Formula & Symmetry & Case & measured & Theory & Remark & Result \\
\hline
ZrN & P6$_3$/mmc, hexagonal & +1.6% isotropic strain within the (0001) plane & - & PBEsol & - & density of states within about 0.2 eV of the Fermi level 0.255 states/eV per atom; energy relative to the unstrained cell 10.70 meV/atom; mean in-plane stress, positive in tension 9.196 GPa \\
Ag8S & Immm & - & - & TPSS & doubtful: it includes the strain energy of another functional's geometry & formation energy 0.23 eV/atom \\
PtV$_3$ & Pm-3n, cubic & keeping the V$_3$Co lattice & unstrained PtV3 (Pm-3n): band gap 0 eV (a metal, no gap) & PBE & - & calculated band gap 0.00 eV \\
GeSe & - & nanosheet, both in-plane lattice constants changed by +0.75% & - & PBE & - & energy relative to the unstrained cell 0.555 meV/atom; mean in-plane stress, positive in tension 0.224 N/m \\
NbTaY$_2$O$_8$ & C222, orthorhombic & -1.2% [001] uniaxial strain & - & PBE & - & lattice constant a 5.725 Å; lattice constant b 11.15 Å; lattice constant c 5.617 Å; density 5.371 g/cm³; mean distance to the nearest neighbour 2.025 Å; shortest distance from Y to its first shell of neighbours 2.160 Å \\
h-FeLuO$_3$ & P6$_3$cm, hexagonal & -2.4% [0001] uniaxial strain, lateral dimensions fixed & - & PBE & - & mean distance to the nearest neighbour 1.966 Å; shortest distance from Lu to its first shell of neighbours 2.205 Å; longest distance from Lu to its first shell of neighbours 2.322 Å \\
TaAsO & C2/m, monoclinic & - & - & PBEsol & - & volume 20.1 Å³/atom \\
full-Heusler AlMn$_2$V & - & - & ordered moment 1.5 μB (for Mn, give or take 0.3, by neutron diffraction) & LDA & doubtful & density of states within about 0.4 eV of the Fermi level 0.753 states/eV per atom; largest spin moment on one atom 1.243 μB \\
GeSiC2 & P-6m2 & +1% uniaxial strain along [0001] & - & HSE06@PBE & - & calculated band gap 2.14 eV \\
GeSi$_5$N$_8$ & I-4, tetragonal & - & - & PBEsol & doubtful & hole mass (harmonic mean over directions) 1.281 m_e \\
HfSeS & P-3m1, trigonal & -1.5% isotropic strain within the (0001) plane & - & LDA & - & energy relative to the unstrained cell 5.022 meV/atom; mean in-plane stress, positive in tension -2.372 GPa \\
TiSi$_2$O$_6$ & C2, monoclinic & -0.5% isotropic strain within the (100) plane & - & MACE-MPA-0 (machine-learned potential) & - & volume 15.1 Å³/atom \\
Mn$_2$PtCu & F-43m, cubic & - & - & PBEsol & not the ground state & mean Fermi velocity 2.285 10⁵ m/s; largest spin moment on one atom 3.380 μB \\
Zr2S3Se & - & sheet & - & HSE06 & - & calculated smallest direct gap 1.558 eV \\
Mn5CdS & P4/mmm & - & - & LDA & - & net magnetic moment 0.00 μB/atom \\
TaSi$_2$C$_2$Sn & P3m1, trigonal & - & - & LDA & - & density of states within about 0.2 eV of the Fermi level 0.532 states/eV per atom \\
Bi$_2$CrS$_2$Te$_2$ & - & nanosheet, both in-plane lattice constants changed by +1.5% & - & PBE & - & mean distance to the nearest neighbour 2.819 Å; height between the outermost atoms 9.974 Å; shortest distance from Bi to its first shell of neighbours 2.747 Å; longest distance from Bi to its first shell of neighbours 3.081 Å \\
C1b MnNiSb & - & - & - & PBE & - & elastic constant C11 163.5 GPa; elastic constant C12 74.65 GPa; elastic constant C44 52.27 GPa; Poisson's ratio (Hill average) 0.297; longitudinal speed of sound in a polycrystal 4.786 km/s; transverse speed of sound in a polycrystal 2.572 km/s \\
CrRbSe$_2$O$_8$ & P-3m1, trigonal & - & - & PBE+U & - & largest spin moment on one atom 2.900 μB \\
Zr2SSe3 & P3m1 & on the lattice of Mo2SSe3 & - & r²SCAN & - & density of states within about 0.2 eV of the Fermi level 0.466 states/eV per atom \\
Zn$_2$CdMgO$_4$ & Amm2, orthorhombic & -0.75% [010] uniaxial strain & - & PBE & - & calculated band gap 0.75 eV \\
Sc4YAl2N7 & R3m & at 16 GPa & - & PBE & - & lattice constant a 3.087 Å; lattice constant c 52.69 Å; density 4.819 g/cm³; mean distance to the nearest neighbour 2.159 Å; shortest distance from Al to its first shell of neighbours 2.091 Å; longest distance from Al to its first shell of neighbours 2.094 Å \\
TiTa$_5$C$_6$ & C2/m, monoclinic & -1.5% isotropic strain within the (001) plane & - & PET-MAD-S 1.6 (machine-learned potential) & - & energy relative to the unstrained cell 6.390 meV/atom; mean in-plane stress, positive in tension -6.234 GPa \\
In$_4$TeSe$_2$S & Cm, monoclinic & - & - & PBE & - & formation energy -0.39 eV/atom \\